Pd2MnIn (Fm-3m) by r2SCAN (remark: the magnetic order is undecided) → largest local moment 4.22 μ_B, net magnetization 0.80 T, Fermi-level spin polarization magnitude 18 %, magnetic energy difference ΔE = E_other − E_FM (lowest-energy other order) 1 meV per magnetic atom; vs measured: ordered moment = 4.3 μB (for Mn, by neutron diffraction)